[HSE06] silicon sesquioxide [R-3c]: calculated VBM–CBM gap = 5.68 eV
[HSE06] α-gallium fluoride: calculated VBM–CBM gap = 7.75 eV; vs expt.: band gap 9.6 eV (rhombohedral)
[r²SCAN+rVV10] Li6 Nb2 O7 [P-1]: calculated VBM–CBM gap = 0.33 eV
[PBE0] Cs2Rb3KTa2O8 [P1]: calculated VBM–CBM gap = 5.87 eV
[HSE06] SnSb2Te4 [R3m]: calculated VBM–CBM gap = 0.00 eV
[r²SCAN+rVV10] Al1 As1 Si4 [P3m1]: calculated VBM–CBM gap = 0.92 eV
[HSE06] titanite-type CaAlSiO4F: calculated VBM–CBM gap = 7.27 eV
[HSE06] copper antimony ditelluride [Pnma]: calculated VBM–CBM gap = 0.85 eV
[HSE06] cobalt oxyhydroxide [Pnma]: calculated VBM–CBM gap = 4.09 eV
[PBE0] majindeite (Mg2Mo3O8): calculated VBM–CBM gap = 3.81 eV
[DD-RSH-CAM] Be1 Mg1 O2 [I-42d]: calculated VBM–CBM gap = 8.62 eV
[r²SCAN] Cu7O8 [Immm]: calculated VBM–CBM gap = 0.00 eV
[HSE06] samarium nitride [P6_3mc] (remark: 4f levels left out): calculated VBM–CBM gap = 1.80 eV; vs expt.: SmN (Fm-3m): optical gap 1.3 eV (give or take 0.1, at an unstated temperature, by optical reflection and transmission, on a polycrystalline film)
[HSE06] TiTaVO6 [P42nm]: calculated VBM–CBM gap = 2.51 eV
[HSE06] β-NaFeO2-type magnesium tin nitride: calculated VBM–CBM gap = 2.30 eV; vs expt.: MgSnN2 (alloy, Fm-3m): band gap 2.3 eV
[evGW0] Mg6 Nb1 O8 [Cmmm]: calculated VBM–CBM gap = 2.85 eV
[HSE06] ordered Mg0.5Zn0.5S [Pna2_1]: calculated VBM–CBM gap = 3.96 eV
[HSE06] Cd1 O11 V4 [C2/m]: calculated VBM–CBM gap = 3.04 eV
[HSE06] NOF3 [P-3m1]: calculated VBM–CBM gap = 7.33 eV
[HSEsol] Al3 B1 S6 [P6_3]: calculated VBM–CBM gap = 3.78 eV
[HSE06] Rb4 Se8 Th1 [I-4]: calculated VBM–CBM gap = 2.37 eV
[GW (G0W0 from r²SCAN)] Cd1 Ga18 P18 S1 [R3], start: r²SCAN: calculated VBM–CBM gap = 2.42 eV
[HSE06] Be1 Ga2 S4 [I-4]: calculated VBM–CBM gap = 3.90 eV
[G0W0 with spin-orbit coupling] zinc blende Ge0.5Si0.5: calculated VBM–CBM gap = 1.16 eV; vs expt.: Ge0.5Si0.5 (alloy, amorphous): optical gap 1.43 eV (film, hydrogenated a-Si,Ge:H, about 50 at.% Ge, magnetron sputtered, Tauc plot)